Calculated properties

compound, space group, system, theory, remark, result, expt.
TiHfSrBaO₆, "Pmmm, no. 47", +1% equibiaxial strain in (100), r²SCAN, -, "energy relative to the unstrained cell 3.112 meV/atom; mean in-plane stress, positive in tension 3.671 GPa", -
BiScSr₂O₆, "P4/mmm, no. 123", -, SevenNet-l3i5+D3(BJ) (machine-learned potential), without LO-TO splitting, highest zone-center phonon 658 cm⁻¹, -
cubic PtRb₂I₆, -, "+3% equibiaxial strain in (001), other strain components zero", PBEsol, -, "energy relative to the unstrained cell 4.989 meV/atom; mean in-plane stress, positive in tension 0.636 GPa", -
HgMgSeTe, "Pmm2, no. 25", with the lattice vectors of CdHgSeTe, HSE06, -, theoretical band gap 0.99 eV, -
Fe₂RbO₆, "Fd-3m, no. 227", -, PET-OMat-S (machine-learned potential), -, shear modulus (Hill average) 49.21 GPa; Young's modulus (Hill average) 120.0 GPa; elastic constant C11 133.8 GPa; elastic constant C12 39.72 GPa; elastic constant C44 50.69 GPa; Poisson's ratio (Hill average) 0.219, -
14H-SiC, "P3m1, no. 156", +1.6% equibiaxial strain in (0001), GFN1-xTB (tight binding), -, "hole mass (harmonic mean over directions) 0.738 m_e; energy relative to the unstrained cell 8.621 meV/atom; mean in-plane stress, positive in tension 7.450 GPa", "unstrained SiC (6H, P63mc): hole mass 1 m_e (single overall value)"
InAu, "P4/mmm, no. 123", -, r²SCAN, -, lowest optical phonon at the zone centre (negative if imaginary) 48.82 cm⁻¹, -
MoV3O8, Cm, at 9 GPa, LDA, -, density of states within about 0.4 eV of the Fermi level 0.376 states/eV per atom, -
ZnMg₃O₄, "Cmmm, no. 65", -, HSEsol, -, theoretical band gap 5.18 eV, -
Sn₃VS₇Se, "P3m1, no. 156", +1% equibiaxial strain in (0001), rev-vdW-DF2, -, "density of states within about 0.4 eV of the Fermi level 0.313 states/eV per atom; spin polarisation near the Fermi level 70.01 %; largest spin moment on one atom 1.289 μB; energy relative to the unstrained cell 1.702 meV/atom; mean in-plane stress, positive in tension 1.182 GPa", -
Ni₂Co₂WSi₇, "R3m, no. 160", "+1% equibiaxial strain in (0001), other strain components zero", GFN1-xTB (tight binding), doubtful: it relaxed to a cell whose proportions differ from the given one's by over 8%, "energy relative to the unstrained cell 1.998 meV/atom; mean in-plane stress, positive in tension 1.902 GPa", -
rock-salt ScN, "Fm-3m, no. 225", -, MACE-MPA-0 (machine-learned potential), without LO-TO splitting, highest zone-center phonon 288 cm⁻¹, "ScN (Fm-3m): highest zone-centre phonon 340.7 cm⁻¹ (film, spectroscopic ellipsometry)"